hexagonal ordered VRhGa0.5Al0.5 (P-6m2, no. 187)
functional: MACE-MPA-0 (machine-learned potential)
atomic volume: 14.1 Å3/atom

B2 tin telluride, 8 GPa
functional: HSEsol
atomic volume: 24.5 Å3/atom
experiment: SnTe (Fm-3m) at ambient pressure: volume 31.45 Å³/atom (diffraction)

KAs4N3O6 (P6/mmm)
functional: rev-vdW-DF2
atomic volume: 16.3 Å3/atom

tetragonal YTaGe (P4/nmm, no. 129)
functional: r2SCAN meta-GGA
atomic volume: 21.1 Å3/atom